Computed values

Ti2Co4Ga3 (P-3m1) by r²SCAN => net spin moment 0.54 μB/atom
LaCoRhSi2 (I-4m2) by r²SCAN => d ln M/d ln V 2.44, incompressibility K 117 GPa
tetragonal Hf₈MnPd₃ (No. 123) by r²SCAN => magnitude of the Mn spin magnetic moment with spin-orbit coupling 3.81 μ_B
Hg3AsS4Cl (P63mc) by r²SCAN => theoretical energy band gap 1.75 eV; vs experiment: band gap = 2.41 eV (optical absorption)
cubic TiCu₄Au (No. 216) by r²SCAN => density of states at the Fermi energy 0.78 per eV per atom
tetragonal LaYPd₆ (No. 123) by r²SCAN => absorptive part of the interband relative permittivity at 3 eV 21, absorptive part of the interband relative permittivity at 5 eV 11
orthorhombic Zr₂ZnIn₃ (No. 65) by r²SCAN => stiffness coefficient c44 67.6 GPa, stiffness coefficient c55 74.8 GPa, stiffness coefficient c66 53.5 GPa
trigonal Ce₂AgO₂S₂ (No. 164) by r²SCAN => per-atom electron population of the occupied Ag(4d) states 9.7, Ag 4d-band center vs. EF (occupied states) -3.86 eV, per-atom electron population of the occupied Ce(5d) states 1.4, Ce 5d-band center vs. EF (occupied states) -4.05 eV, per-atom electron population of the occupied Ce(4f) states 1.0, Ce 4f-band center vs. EF (occupied states) -1.35 eV
orthorhombic Ti₂NiB₂ (No. 65) by r²SCAN => average interband contribution to Im(ε) in the 800–2500 nm range 24
LaMg11Ag (C2/m) by r²SCAN => density of states at the Fermi energy 0.38 per eV per atom
orthorhombic Sr₂MgRh₂ (No. 71) by r²SCAN (remark: metallic, and in good metals electrons carry most of the heat) => ratio of bulk modulus to shear modulus 2.25, longitudinal speed of sound 4.02 km s⁻¹, vt 2.12 km s⁻¹, Debye velocity 2.37 km s⁻¹, ΘD 245 K, minimal lattice thermal conductivity (k_min) 0.55 W/m·K
tetragonal CeCoSi (No. 129) by r²SCAN => bare intraband plasma frequency ħω_p 2.96 eV, lowest principal unscreened plasma frequency 2.26 eV, energy of the lowest plasmon mode 15.13 eV, plasmonic figure of merit −ε′/ε″ at 633 nm 0.04, total solar absorptance of an opaque surface 47 %, visible light transmittance of a 10 nm film 28 %
monoclinic BaSnS₂ (No. 6) by r2SCAN+rVV10 => mean Bader atomic volume of barium 25.6 Å³, mean Bader atomic volume of tin 25.1 Å³, mean Bader atomic volume of sulfur 30.4 Å³
monoclinic calcium chloride iodide (No. 12) by r2SCAN+rVV10 => dE_g/dP -106 meV/GPa, theoretical change in band gap per unit volumetric strain 1.52 eV, theoretical direct-gap volume deformation potential aV 1.28 eV, incompressibility K 14.4 GPa
tetragonal Ti₃Rh₂Au (No. 123) by r²SCAN => ρλ along the worst axis 14.8 ×10⁻¹⁶ Ω m², transport spin polarisation 4 %
monoclinic Na₂SbB₃O₈ (No. 14) by r²SCAN => DOS effective mass md* of the conduction band 0.67 mₑ, 300 K effective density of conduction-band states NC 1.4e+19 cm^-3, ΔE to next CB 0.48 eV, valence-band hole effective mass 19 mₑ, density-of-states mass md* for holes 17 mₑ, Nv at room temperature 1.7e+21 cm^-3
monoclinic Pt₈ZnAl₂ (No. 12) by r²SCAN => optical reflectivity R at 450 nm 58 %, optical reflectivity R at 550 nm 62 %, optical reflectivity R at 633 nm 64 %, optical reflectivity R at 650 nm 64 %
orthorhombic Ca₂Cu (No. 62) by r²SCAN => ρλ along the worst axis 24.1 ×10⁻¹⁶ Ω m²
hexagonal HfSbH (No. 187) by r²SCAN => per-atom electron population of the occupied Hf(5d) states 3.2, band center ε_5d − E_VBM of occupied Hf states -3.43 eV, per-atom electron population of the occupied Sb(5s) states 1.5, band center ε_5s − E_VBM of occupied Sb states -9.97 eV, per-atom electron population of the occupied Sb(5p) states 3.6, band center ε_5p − E_VBM of occupied Sb states -3.13 eV
γ-BiBO (No. 14) by HSE06 => theoretical energy band gap 4.94 eV; vs experiment: BiB3O6 (C2): band gap = 4.55 eV (single crystal)
rhombohedral Ba₂La₂CoTe₂O₁₂ (No. 148) by r2SCAN+U => per-atom electron population of the occupied Ba(5p) states 5.9, band center ε_5p − E_VBM of occupied Ba states -10.88 eV, per-atom electron population of the occupied La(5d) states 1.1, band center ε_5d − E_VBM of occupied La states -2.84 eV, per-atom electron population of the occupied La(4f) states 0.2, band center ε_4f − E_VBM of occupied La states -1.91 eV
monoclinic Ga₂TeSeS (No. 9) by HSE06 => theoretical minimum direct energy gap 1.95 eV, theoretical Eg (with SOC) 1.85 eV, theoretical direct gap Eg,dir with spin-orbit coupling included 1.85 eV
orthorhombic Li₂CuRhF₈ (No. 65) by r²SCAN => E_form -2.25 eV/atom
RhPd6Ag (P4/mmm) by r²SCAN => net magnetization 0.34 T, P(EF) -71 %